monoclinic BeBrCl (C2/m, No. 12); r2SCAN+rVV10; net magnetic moment: 0.00 μB per atom
orthorhombic BaCsAs (Pnma, No. 62); r2SCAN+rVV10; formation energy: -1.02 eV per atom
Ba3Au2Bi2 (R3m); r2SCAN with spin-orbit coupling; band gap by r2SCAN with spin-orbit coupling: 0.00 eV; topological band gap by r2SCAN: 0.00 eV
monoclinic ordered Ba₀.₅Ca₀.₅F₄ (P2/m, No. 10); r2SCAN+rVV10; formation energy: -2.46 eV per atom
hexagonal Ti₃S₄ (P6₃/m, No. 176); r2SCAN, from the optical spectrum; plasma energy of the free electrons: 1.84 eV
NiAs-type SnCu; r²SCAN; volume: 18.6 Å³ per atom [measured: volume = 19.33 Å³/atom (diffraction)]
orthorhombic Ba₃AsN (Pnma, No. 62); HSE06; calculated band gap: 1.10 eV
tetragonal Hg₂CsAsI₂ (P4̄m2, No. 115); r2SCAN+rVV10; density: 6.32 g/cm³; energy above competing phases: 50 meV/atom; cohesive energy: 2.04 eV/atom